Compound & Symmetry & System & Theory & Remark & Result & measured \\
\hline
Ga2SeS & P2/m & -1% uniaxial strain along [010] & DFT-PBEsol & - & hole mass (harmonic mean over directions) 0.553 m_e; energy relative to the unstrained cell 0.607 meV/atom; uniaxial stress, positive in tension -0.862 GPa & - \\
CsRbAgBi & P21/m & - & TASK & - & hole mass (harmonic mean over directions) 2.951 m_e & - \\
calcite-type AlBO$_{3}$ & R-3c, no. 167 & - & DFT (r2SCAN) & - & volume 7.9 Å³/atom & volume 7.91 Å³/atom (diffraction) \\
F$_{6}$InTl & R-3, no. 148 & - & DFT (r2SCAN) & - & shear modulus (Hill average) 17.55 GPa; Young's modulus (Hill average) 43.13 GPa; elastic constant C11 40.24 GPa; elastic constant C12 6.25 GPa; elastic constant C13 28.05 GPa & - \\
FeGa & Pm-3m, no. 221 & - & DFT (LDA) & - & magnetic moment 0.30 μB/atom & - \\
SrO & P63/mmc & -2% biaxial strain in the (11-20) plane & hybrid DFT (HSE06) & - & lattice constant a 3.512 Å; lattice constant c 6.083 Å; density 5.211 g/cm³; mean distance to the nearest neighbour 2.525 Å; shortest distance from Sr to its first shell of neighbours 2.525 Å; longest distance from Sr to its first shell of neighbours 2.560 Å & unstrained SrO (rock salt, Fm-3m): density 4.99 g/cm³ (300 K, X-ray density) \\
Li5IrO4 & C2/m & - & DFT-PBEsol & doubtful: two programs disagree under PBEsol & largest spin moment on one atom 1.264 μB & - \\
LaPS & Pnma, no. 62 & +3% uniaxial strain along [100], other dimensions held & hybrid DFT (HSE06) & - & mean distance to the nearest neighbour 2.661 Å; shortest distance from S to its first shell of neighbours 2.877 Å; longest distance from S to its first shell of neighbours 3.080 Å & - \\
O$_{2}$Si & P2$_{1}$/c, no. 14 & -1.5% biaxial strain in the (100) plane & hybrid DFT (HSE06) & - & electron effective mass 0.56 m_e & O2Si (amorphous): electron mass 0.5 m_e (film, tunnelling effective mass, thermally grown thin oxide, Fowler-Nordheim tunnelling) \\
Cd2Zn4Se3S3 & P1 & - & DFT (r2SCAN) & - & density 4.957 g/cm³; mean distance to the nearest neighbour 2.405 Å; lattice constant a 6.898 Å; lattice constant b 6.962 Å; lattice constant c 6.967 Å; mean distance from the Zn site to its 4 nearest neighbours 2.397 Å & - \\
NbS & P-6m2, no. 187 & +1% biaxial strain in the (10-10) plane & DFT (r2SCAN) & - & density of states within about 0.2 eV of the Fermi level 0.614 states/eV per atom; mean Fermi velocity 5.725 10⁵ m/s; energy relative to the unstrained cell 3.644 meV/atom; mean in-plane stress, positive in tension 3.644 GPa & - \\
CaO$_{8}$Pd$_{4}$ & R-3m, no. 166 & -1.5% biaxial strain in the (0001) plane & PBEsol+DMFT & - & largest lasting moment of a d shell in the paramagnet 1.584 μB; largest instantaneous moment of a d shell 1.689 μB & - \\